[AM05] AlB2InP4 (Pmm2): calculated band gap = 0.4 eV
[HSE06] BeCs4P2 (R-3m): lowest optical phonon at the zone centre (negative if imaginary) = 37.41 cm⁻¹
[PET-OMAD-S (machine-learned potential)] Pb4SbSe2Br (I4/mmm): elastic constant C44 = 5.71 GPa, highest zone-centre vibration of the computed cell = 139.3 cm⁻¹, Poisson's ratio (Hill average) = 0.337, longitudinal speed of sound in a polycrystal = 2.752 km/s, transverse speed of sound in a polycrystal = 1.365 km/s, elastic Debye temperature = 146.4 K
[PET-OMAD-S (machine-learned potential)] SiSn (Pmma): volume = 27 Å³/atom
[HSE06] GdNSn (P4/nmm), P = 2 GPa: volume = 22 Å³/atom
[PET-OMat-S (machine-learned potential)] calcium ferrate(IV) (Pm-3m), keeping the BaFeO3 lattice: lowest optical phonon at the zone centre (negative if imaginary) = -107.7 cm⁻¹
[LDA] Ge3C (R-3m), +2.4% biaxial strain in the (0001) plane, other dimensions held: density of states within about 0.2 eV of the Fermi level = 0.062 states/eV per atom, energy relative to the unstrained cell = 12.96 meV/atom, mean in-plane stress, positive in tension = 5.193 GPa
[HSE06+D3] bismuth sulfide iodide (P3m1): calculated band gap = 2.5 eV; vs experiment: BiSI (Pnma): band gap 1.63 eV (band-edge photoluminescence peak at room temperature)
[PET-MAD-S 1.6 (machine-learned potential)] InGa5P3Sb3 (P3m1), -1% biaxial strain in the (11-20) plane: energy relative to the unstrained cell = 1.983 meV/atom, mean in-plane stress, positive in tension = -1.253 GPa
[optB88-vdW] CNV2 (P-6m2) (remark: without LO-TO splitting): top optical phonon = 687 cm-1
[HSE06] F6HfMn (R-3) (remark: doubtful): hole mass (harmonic mean over directions) = 1.633 m_e
[r2SCAN] Al3In2N5 (R3m): volume = 12 Å³/atom
[N12] HfTa4Mo (P-1): volume = 18 Å³/atom
[HSE06] Cr4Se3Te5 (R3): energy of formation = -0.4 eV/atom
[PBEsol] FeRbS2 (C2/c): volume = 25 Å³/atom
[HSE12s] Ba2PtSe (R-3m): calculated smallest direct gap = 2.063 eV